First-principles data

Crystal; Space group; System; Theory; Remark; Result; experiment
VSnSe4; -; sheet; PBE; -; magnetic moment per atom 0.16 Bohr magnetons per atom; -
4H-germanium carbide; -; +2% (0001) biaxial strain; MACE-MPA-0 (machine-learned potential); -; average volume per atom 12.8 Å³/atom; -
BaSr2Ti3O9; Cmmm; +1% biaxial strain in the (001) plane; BLYP; -; computed min. direct gap 2.059 eV; -
SnSiO4; Pmma, #51; at 4.5 gigapascals; r2SCAN; -; "cell length a 5.438 Å; b-axis length 5.616 Å; unit-cell edge length c 8.368 Å; density 2.739 g/cc; ⟨d_NN⟩ 1.687 Å; distance from oxygen to the closest atom in its first coordination shell 1.590 Å"; -
Zn2MgO3; Cmc21, #36; -; PBE; -; computed energy gap 1.35 eV; Zn2MgO3 (alloy, P63mc): band gap = 3.99 eV (film, optical transmission)
Li2LuInO4; I-4m2; -; PBE; -; formation enthalpy -2.38 eV atom⁻¹; -
GaAlP2; P-4m2; +1% biaxial strain in the (001) plane; PBE; -; "strain energy E_s 1.600 meV per atom; mean in-plane stress σ_∥ (positive = tensile) 1.274 GPa"; -
Sn2La; Cmce, #64; -; PBEsol; -; density of electronic states g(E) within roughly 0.4 eV on either side of the Fermi level 0.669 states/eV per atom; -
Ti2Pt2GeSi; Pmn21; -; LDA; doubtful: it includes the strain energy of another functional's geometry; formation enthalpy -0.93 eV atom⁻¹; -
Co3Cu; P-6m2; -; RPBE; doubtful: it includes the strain energy of another functional's geometry; formation enthalpy 0.08 eV atom⁻¹; -
D022 niobium trialuminide; I4/mmm, #139; strained +2.25% in shear between [110] and [001]; r2SCAN; -; "density of electronic states g(E) within roughly 0.2 eV on either side of the Fermi level 0.114 states/eV per atom; strain energy E_s 2.880 meV per atom; shearing stress 2.606 GPa"; -
Cd3HgSe4; P-43m; -; PBEsol; -; "arithmetic mean of the Voigt and Reuss shear moduli 15.20 GPa; isotropic Young's modulus in the Voigt–Reuss–Hill (VRH) scheme 41.59 GPa; C11 64.06 GPa; C12 46.88 GPa; C44 22.27 GPa; Poisson's ratio (Hill) 0.368"; -
NbRhBa3O7; I4mm, #107; -; PBEsol; doubtful; density of electronic states g(E) within roughly 0.4 eV on either side of the Fermi level 0.225 states/eV per atom; -
TiSiO4; F-43m; on the lattice of ZrSiO4; MACE-MPA-0 (machine-learned potential); -; compression modulus 56 GPa; -
SnGeSe2; Pmc21, #26; -; rev-vdW-DF2; -; average volume per atom 25.3 Å³/atom; -
InAlP2; P-4m2; +1.6% biaxial strain in the (001) plane; PET-MAD-S 1.6 (machine-learned potential); -; average volume per atom 23.3 Å³/atom; -
RbSrLaMoO6; F-43m; -; SCAN; doubtful: it includes the strain energy of another functional's geometry; formation enthalpy -2.79 eV atom⁻¹; -
Cd3SeTe2; P3m1, #156; -; PET-MAD-S 1.6 (machine-learned potential); -; formation enthalpy -0.63 eV atom⁻¹; -
Pt3Hg; Pm-3m; +1.6% biaxial strain in the (111) plane; SCAN; -; "density of electronic states g(E) within roughly 0.2 eV on either side of the Fermi level 0.921 states/eV per atom; ⟨v_F⟩ 4.152 10⁵ m/s; strain energy E_s 2.536 meV per atom; mean in-plane stress σ_∥ (positive = tensile) 1.971 GPa"; -
K3Sb; P63/mmc; -; CHGNet 0.3.0 (machine-learned potential); -; average volume per atom 43.9 Å³/atom; volume = 42.02 Å³/atom (diffraction)
NiPtGe; Pm, #6; [001] axis strained uniaxially by +2%; PBEsol; -; "density of electronic states g(E) within roughly 0.2 eV on either side of the Fermi level 0.269 states/eV per atom; strain energy E_s 1.656 meV per atom; longitudinal stress in uniaxial tension (+) or compression (−) 1.875 GPa"; -
PtSnVSe6; P3m1, #156; +1% (0001) biaxial strain; rev-vdW-DF2; -; average volume per atom 22.7 Å³/atom; -
Ga2AlB3N6; P3m1; -; HSE06@PBE; -; computed min. direct gap 4.064 eV; -
niobium metal; Im-3m, #229; -0.75% (001) biaxial strain; PBEsol; -; "density of electronic states g(E) within roughly 0.2 eV on either side of the Fermi level 1.461 states/eV per atom; ⟨v_F⟩ 5.785 10⁵ m/s; strain energy E_s 1.657 meV per atom; mean in-plane stress σ_∥ (positive = tensile) -1.995 GPa"; -